Calculated properties

Calculations on GdAg3 in Pmmn with r²SCAN yield an E_form of -0.20 eV per atom.
Calculations on tetragonal Cr₂MnFeAl₂ in P4mm, no. 99 with r²SCAN yield an E_form of -0.08 eV per atom.
Calculations on Sc5W2C7 in Cmmm with r2SCAN+rVV10 yield an E_form of -0.59 eV per atom.
With r²SCAN, we obtain for Al35SnAs36 in P-3m1 an E_form of -0.29 eV per atom.
Calculations on rhombohedral tristrontium aluminate in R3̄m, no. 166 with r²SCAN yield an E_form of -3.20 eV per atom. As measured, Sr3Al2O6 (Pa-3) has a formation enthalpy of -3544.7 kJ/mol (298 K).
With r²SCAN, we obtain for rhombohedral LaSiTe₃ in R3̄, no. 148 an E_form of -0.94 eV per atom.
With revTPSS, we obtain for Ti2Ni3Cu3 in Pmm2 an E_form of -0.28 eV per atom.
With r²SCAN, we obtain for tetragonal CuBe₂GaTe₄ in I4̄2m, no. 121 an E_form of -0.39 eV per atom.
Calculations on monoclinic scandium dioxide in C2/m, no. 12 with r²SCAN yield an E_form of -3.14 eV per atom.
With r²SCAN, we obtain for cubic Gd₂HgS₄ in Fd3̄m, no. 227 an E_form of -1.72 eV per atom.
Calculations on CuAl2-type Ta2Ni in I4/mcm with r2SCAN+rVV10 yield an E_form of -0.26 eV per atom.
Calculations on tetragonal Zr₃Si in P4₂/n, no. 86 with r2SCAN+rVV10 yield an E_form of -0.61 eV per atom. In experiments on it, the formation enthalpy is -52 kcal/mol (single crystal, 298.15 K).
With r²SCAN, we obtain for Zr2MoSi2 in P4/mbm an E_form of -0.84 eV per atom.
Calculations on monoclinic PdSiSe₃ in C2/m, no. 12 with r²SCAN yield an E_form of -0.48 eV per atom.
With r²SCAN, we obtain for rhombohedral ordered PbHf₀.₅Zr₀.₅O₃ in R3, no. 146 an E_form of -2.74 eV per atom.
With LDA, we obtain for SrIr2Ge2 in I4/mmm an E_form of -0.69 eV per atom.
Calculations on triclinic Zn₇FeTa₁₆N₃₂ in P1, no. 1 with r²SCAN yield an E_form of -0.98 eV per atom.
Calculations on tetragonal ScHfSb in P4/nmm, no. 129 with r2SCAN+rVV10 yield an E_form of -0.77 eV per atom.
With r²SCAN, we obtain for orthorhombic NaSrFe₄As₄ in Cmmm, no. 65 an E_form of -0.47 eV per atom.
Calculations on orthorhombic ordered Sr₀.₂₅Ca₀.₇₅Ag in Pmm2, no. 25 with r²SCAN yield an E_form of -0.29 eV per atom.
With LDA, we obtain for triclinic Pt₁₃B₂ in P1̄, no. 2 an E_form of -0.04 eV per atom.
Calculations on cubic CeSn₃ in Pm3̄m, no. 221 with r²SCAN yield an E_form of -0.54 eV per atom. Experimentally, it has a formation enthalpy of -234.4 kJ/mol (powder, direct calorimetry).
Calculations on monoclinic Tb₂Ir₂In in C2/c, no. 15 with r²SCAN yield an E_form of -0.87 eV per atom.
With r2SCAN+rVV10, we obtain for orthorhombic NaTaWO₆ in Imma, no. 74 an E_form of -2.62 eV per atom.